| formula | symmetry | case | experiment | method | remark | result |
|---|---|---|---|---|---|---|
| Sn2BiKO6 | C2/m | - | - | r2SCAN+D3(BJ) | doubtful | hole conductivity effective mass (directional harmonic mean) 1.315 m₀ |
| Mo3NaSe3 | P63/m | -1.5% biaxial strain in the (11-20) plane | - | SevenNet-0 (machine-learned potential) | - | strain energy per atom 3.075 meV per atom; mean in-plane normal stress in the tension-positive convention -1.533 GPa |
| monoclinic hafnium dioxide | P21/c | +1% biaxial strain in the (010) plane | - | DFT-LDA | doubtful | hole conductivity effective mass (directional harmonic mean) 2.362 m₀ |
| HfS2 | - | sheet | - | PET-OMAD-S (machine-learned potential) | - | lowest zone-centre optic mode frequency (negative when imaginary) 136.9 1/cm |
| PdNaKF4 | Fmm2 | - | - | DFT (PBE) | - | formation energy per atom -2.02 eV atom⁻¹ |
| TaTi3C4 | Pm-3m | - | - | SevenNet-0 (machine-learned potential) | without LO-TO splitting | highest optical phonon frequency at Γ 640 1/cm |
| altaite (lead(II) telluride) | - | - | volume = 33.60 Å³/atom (diffraction) | r2SCAN meta-GGA | - | cell volume per atom 34.9 Å3/atom |
| Ni4GeAs8 | I41/a | - | - | DFT (PBE) | - | maximum site-projected spin moment 0.000 μ_B |
| ordered MoS1.5Se0.5 | P3m1 | +2.4% uniaxial strain along [11-20] | - | PBE+D3(BJ) | - | strain energy per atom 5.970 meV per atom; tension-positive uniaxial stress 4.486 GPa |
| BiGa2N3 | Cm | - | - | DFT (PBEsol) | - | avg. NN distance at the Bi site (4 neighbors) 2.335 Å |
| HfSi2N4 | Cc | - | - | DFT (PBEsol) | - | cell volume per atom 10.6 Å3/atom |
| rubidium calcium trichloride (RbCaCl3) | Pm-3m | - | - | DFT-LDA | - | ρ_calc 2.709 g/cc; nearest-neighbor distance averaged over all atoms 2.825 Å; length of lattice vector a 5.219 Å; avg. NN distance at the Rb site (12 neighbors) 3.690 Å |
| tetradymite-type Sb2SeTe2 | - | - | volume = 30.32 Å³/atom (302 K, diffraction) | rev-vdW-DF2 | - | cell volume per atom 31.7 Å3/atom |
| VTa2CN2 | Amm2 | - | - | PET-OMat-S (machine-learned potential) | - | lowest zone-centre optic mode frequency (negative when imaginary) 163.1 1/cm |
| Hf2ZrBa3O9 | P4/mmm | - | - | DFT (PBEsol) | - | average electron effective mass 0.51 m₀ |
| ordered Hf0.25Zr0.75O2 | P-4m2 | - | - | DFT (PBE) | without LO-TO splitting | highest optical phonon frequency at Γ 635 1/cm |